DFT results

compound  space group  case  method  remark  result  experiment
SnSCNF  No. 62  (0 1 1) slab, Sn termination above NF, from the bulk band edges  r²SCAN+rVV10  -  IP 5.51 eV  -
PrTe2Se  Cmcm  -  r²SCAN+rVV10  -  first-neighbor distance r(Pr–Se) 3.02 Å; Te–Te nearest-neighbor distance 3.03 Å  -
BaMg4Sn2  P42/mnm  (100) surface, ending in Sn over Mg  r2SCAN  -  isotropic part of the surface stress tensor (positive for tension) -0.1 N/m  -
hafnium orthosilicate (HfSiO4)  No. 141  W diffusing interstitially, zircon-type, 6+ charge state  r2SCAN  -  migration barrier height along [0 0 1] 1.37 eV; upper bound on the 3D migration barrier 2.03 eV  -
VYB4  No. 55  neutral v_V defect, V-rich  r2SCAN  -  E_f 4.33 eV  -
cesium tetrafluoroantimonate(III) (CsSbF4)  No. 55  V_F defect, at (x, y, z) = (0.11, 0.72, 0), Wyckoff 4g  HSE06  -  ε(1+/0) − Ev 3.91 eV; Ec − ε(1+/0) 1.93 eV; ε(0/1-) − Ev 4.08 eV; Ec − ε(0/1-) 1.77 eV  -
NbGaSr2O6  No. 87  Li_Sr defect, in the growth regime where the defect forms most readily  r²SCAN with HSE06 band edges  further charges may be stable  formation energy ΔEf with the Fermi level at the center of the bandgap 0.86 eV  -
TiMg4N4  No. 2  Mg_i defect  r²SCAN with HSE06 band edges  further charges may be stable  zero-phonon line energy E_ZPL for capture of a hole by the defect with charge +1 1.92 eV; reorganisation energy λ for hole capture by a centre of charge +1 0.60 eV; average phonon energy ⟨ħω⟩ for hole trapping at a defect of charge +1 62 meV; lower limit of the Huang-Rhys parameter for hole capture at q = +1 9.8; classical activation energy for non-radiative capture of a hole by the defect with charge +1 0.71 eV; emission maximum assuming radiative hole capture by a center of charge +1 1.31 eV  -
In7GaO12  C2/c  In migration by the vacancy mechanism, charge: 3, path: the easiest that leads in all three directions  r²SCAN on a learned potential's paths  -  3D migration barrier via the mobile ion's own sites only 2.19 eV  -
RhTiSi  No. 62  (1 0 1) slab, TiSi termination above Ti  r2SCAN  -  specific surface energy 2.22 J m⁻²  -
B4 zinc(II) oxide  -  F_O-Si_Zn  PBE0  -  pair binding energy (> 0 is attractive) for F_O^{1+} + Si_Zn^{2+} -> (F_O-Si_Zn)^{3+} -1.40 eV  -
Sr3Te2S  No. 139  V_Te defect  DD-RSH-CAM  further charges may be stable  ε(2+/1+) − Ev 1.36 eV; Ec − ε(2+/1+) 1.67 eV; ε(1+/0) − Ev 2.36 eV; Ec − ε(1+/0) 0.67 eV  -
pyrite-type PtSb2  Pa-3  (110) surface, ending in half a plane of Sb over PtSb  r2SCAN  -  isotropic part of the surface stress tensor (positive for tension) 0.1 N/m  -
SnFe2Cu6S8  No. 115  -  r2SCAN  -  cell volume per atom 17.9 Å³ per atom  volume = 18.22 Å³/atom (diffraction)
Bi6TeO12  R-3  neutral Bi vacancy, Bi-rich  r2SCAN  -  defect formation energy without geometry optimisation 8.05 eV; change in total magnetization 1 μB  -
scandia (Sc2O3)  No. 206  Zn diffusing interstitially, bixbyite, 2+ charge state  HSE06  -  migration barrier for 3D percolation 0.78 eV  -